Computed values

When Mg2Ag7Sn2 [C2/m] is calculated with r²SCAN, the cell volume per atom is 19.6 Å³/atom.

When LiV4S8 [C2/m] is calculated with r²SCAN, the cell volume per atom is 18.2 Å³/atom.

When CInMnSc2 [P4/mmm] is calculated with r²SCAN, the cell volume per atom is 16.9 Å³/atom.

When C12H11N3O [P21] is calculated with r²SCAN+rVV10, the cell volume per atom is 9.1 Å³/atom.

When C3Ge3Hf4Ti2 [C2/c] is calculated with r²SCAN, the cell volume per atom is 15.0 Å³/atom.

When La3PdAg2 [Cmmm] is calculated with r²SCAN, the cell volume per atom is 26.6 Å³/atom.

We ran r²SCAN on C3Mg2Ti5 [R-3m] and found that its cell volume per atom is 14.4 Å³/atom.

We ran r²SCAN+rVV10 on Te4Ti3 [P63/m] and found that its cell volume per atom is 26.5 Å³/atom.

We ran r²SCAN on CsO6PtU [Imma] and found that its cell volume per atom is 16.8 Å³/atom.

Experimentally, BF3Gd2O3 (P21/c) has a volume of 11.89 Å³/atom (diffraction). When BF3Gd2O3 [P21/c] is calculated with r²SCAN, the cell volume per atom is 11.8 Å³/atom.

We ran r²SCAN on N4PdTi6 [Cmcm] and found that its cell volume per atom is 11.4 Å³/atom.

When Y5RhIr4 [P4/mmm] is calculated with r²SCAN, the cell volume per atom is 19.9 Å³/atom.

We ran r²SCAN+U on FrTi3F9 [C2/m] and found that its cell volume per atom is 15.8 Å³/atom.

Experimentally, CsNb2NdO7 (Pmc21) has a volume of 15.13 Å³/atom (diffraction). When polar Dion–Jacobson phase CsNb2NdO7 is calculated with r²SCAN, the cell volume per atom is 15.3 Å³/atom.

As measured, In2(N2H6)F8·2H2O (P-1) has a volume of 9.39 Å³/atom (diffraction). When In2(N2H6)F8·2H2O [P-1] is calculated with r²SCAN+rVV10, the cell volume per atom is 9.2 Å³/atom.

We ran r²SCAN on Ni15RhAl4 [P4/mmm] and found that its cell volume per atom is 11.1 Å³/atom.